| crystal | symmetry | functional | V/N [Å^3/atom] | lab value |
|---|---|---|---|---|
| TaSe2 (tantalum diselenide) | R-3m | HSE06+D3(BJ) | 21 | TaSe2 (P63/mmc): volume = 21.67 Å³/atom (diffraction) |
| intermetallic Pd4Au3 | Immm | DFT (PBEsol) | 16 | - |
| titanium niobium nitride TiNb2N3 | P-6m2 | DFT (PBEsol) | 10 | - |
| HfS3Se3Zr2 | Cm | r2SCAN+D3(BJ) | 24 | - |
| Co4CuFePdPt5 | Pm | DFT (r2SCAN) | 13 | - |
| PS2Y3 | C2/m | DFT (PBEsol) | 21 | - |
| LaIrAl2 | R3m | DFT (PBEsol) | 21 | - |
| intermetallic Zr5Fe4Co | P4/mmm | PET-OMat-S (machine-learned potential) | 16 | - |